At the GGA-PBEsol level, a slab cut parallel to the (110) plane of Ir4Co5 (~11 Å thick ({100} of the parent cubic lattice)) shows a lattice parameter along the a axis of 3.612 Å, a b-axis length of 10.96 Å, a mean distance to the closest neighbouring atom of 2.494 Å and a distance between the outermost atomic planes of 9.079 Å.
According to r²SCAN, Sr2Cu4GeAs3 [C222] has a lattice parameter along the a axis of 6.011 Å, a b-axis length of 6.012 Å and a c-axis lattice parameter of 10.23 Å.
According to r²SCAN, TiPdIn [P6_3/mmc] has a lattice parameter along the a axis of 4.642 Å, a c-axis lattice parameter of 5.543 Å, a mass density of 8.640 g cm⁻³, a mean distance to the closest neighbouring atom of 2.711 Å and a minimum distance between any two atoms of 2.680 Å.
According to r²SCAN, Zn_Ga in full-Heusler CrCo2Ga (1 in every 8 substituted) has a lattice parameter along the a axis of 5.670 Å, an average distance from the dopant site to its 8 nearest neighbors of 2.465 Å and a volume change per atom of -0.175 %.
At the GGA-PBEsol level, Au3Ag2In2 [C2/m] shows a lattice parameter along the a axis of 13.08 Å, a b-axis length of 3.087 Å, a c-axis lattice parameter of 7.160 Å, a mass density of 13.17 g cm⁻³, a mean distance to the closest neighbouring atom of 2.805 Å and a lattice angle β of the conventional cell of 115.3 degrees.
At the r²SCAN level, Ag_Ni (site 2 of 2) in TiNi4Al5 [P4/mmm] (1 in every 16 substituted) shows a lattice parameter along the a axis of 2.865 Å, a c-axis lattice parameter of 15.59 Å, an average distance from the dopant site to its 8 nearest neighbors of 2.599 Å and a volume change per atom of 1.667 %.
At the r²SCAN level, Nb_W (next to 8 V and 6 W) in TaV2W3 [P4/mmm] (1 in every 12 substituted) shows a lattice parameter along the a axis of 3.128 Å, a c-axis lattice parameter of 9.411 Å, an average distance from the dopant site to its 14 nearest neighbors of 2.877 Å and a volume change per atom of 0.674 %.
According to r²SCAN, M'-LuTaO4 [P2/c] has a lattice parameter along the a axis of 5.069 Å, a b-axis length of 5.422 Å and a c-axis lattice parameter of 5.252 Å. As measured, LuTaO4 (P2/c) has a = 5.237, b = 5.424, c = 5.058 Å (M'-type fergusonite, P2/a, ceramic, P2/a setting, powder XRD, on the paper's own axes).